LDA predicts that MnIrCoGe [#216] (at 12 gigapascals) has an average volume per atom of 11.9 Å^3/atom.
PET-MAD-S 1.6 (machine-learned potential) predicts that NaBaSF [P4/nmm] has an average volume per atom of 22.6 Å^3/atom.
LDA predicts that Ru₂Si [#225] has an electronic DOS in a window of about ±0.2 eV centered on the Fermi energy of 1.066 states/eV per atom and a mean Fermi speed of 5.108 10⁵ m/s.
HSE06 gives Sr₆Te₄SSe [#12] a calculated bandgap energy of 2.49 eV.
WC gives Cs2H2S [C2/c] a formation energy from the elements of -0.66 eV per atom.
SevenNet-0 (machine-learned potential) gives Hf3NbN4 [Pmm2] a minimum optical phonon frequency ω_min at the Γ point (imaginary modes negative) of 76.12 cm^-1.
optB88-vdW predicts that ordered PtSe₀.₇₅S₀.₂₅ [#121] has an average volume per atom of 21.6 Å^3/atom.
r2SCAN predicts that AgCd₂GaS₄ [#121] has an orientationally averaged effective hole mass (harmonic average) of 0.549 m_0.
HSE12 gives η-Ti₃N₂ [#166] (at 10 gigapascals) (remark: without LO-TO splitting) a highest phonon wavenumber at q = 0 (without LO–TO splitting) of 616 cm^-1.
HSE06 gives ordered Ga₀.₇₅Al₀.₂₅As₀.₅Sb₀.₅ [#25] a calculated minimum direct band gap of 0.894 eV.
rev-vdW-DF2 predicts that YLu₂F₃Br₆ [#12] has a formation energy from the elements of -2.83 eV per atom.
PBEsol gives ordered PbSe₁.₅S₀.₅ [#6] an orientationally averaged effective hole mass (harmonic average) of 0.296 m_0 and a highest Γ-point phonon frequency of the simulation cell of 354.8 cm^-1.
PET-MAD-S 1.6 (machine-learned potential) gives YPdAu₄ [#216] a compression modulus of 132 GPa.
MS0 gives NaLuPoTe [#160] (periodic 1/1 multilayer) an average volume per atom of 31.4 Å^3/atom.
PBEsol predicts that ilmenite-type MgGeO₃ [#148] (-2% [0001] uniaxial strain) has a calculated minimum direct band gap of 3.986 eV. Experiment gives unstrained MgGeO3 (Pbca) an optical gap of 5.68 eV (polycrystal, 295 K, diffuse reflectance).
MACE-MPA-0 (machine-learned potential) gives ordered In₀.₅Ga₀.₅P₀.₂₅Sb₀.₇₅ [#160] (remark: without LO-TO splitting) a highest phonon wavenumber at q = 0 (without LO–TO splitting) of 305 cm^-1.
HSE06 gives rock-salt MgSe [Fm-3m] (+1.2% uniaxial strain along [001]) a calculated bandgap energy of 2.56 eV. In experiments on unstrained MgSe (zinc blende, F-43m), the band gap is 4.05 eV (300 K).
HSE06 gives SiGe7 [R3] a calculated bandgap energy of 0.00 eV.
PBEsol gives ordered HgSe₀.₇₅Te₀.₂₅ [#25] a compression modulus of 49 GPa.
PBEsol gives TiTa2B4 [Immm] a θD from the mean sound velocity of 715.5 K.
PET-OMat-S (machine-learned potential) predicts that ordered Hg₀.₅Zn₀.₅Se [#26] has an average volume per atom of 27.0 Å^3/atom.
HSE06 predicts that Nb₆WZn [#139] has a calculated bandgap energy of 0.00 eV.
rVV10 predicts that Hf₂NbBi [#123] (with the lattice vectors of Hf₂NbSb) has an electronic DOS in a window of about ±0.2 eV centered on the Fermi energy of 0.648 states/eV per atom and a mean Fermi speed of 4.406 10⁵ m/s.
MACE-MPA-0 (machine-learned potential) predicts that MnCdSe₂ [#166] (remark: doubtful: it relaxed to a cell whose proportions differ from the given one's by over 8%) has a formation energy from the elements of -0.33 eV per atom.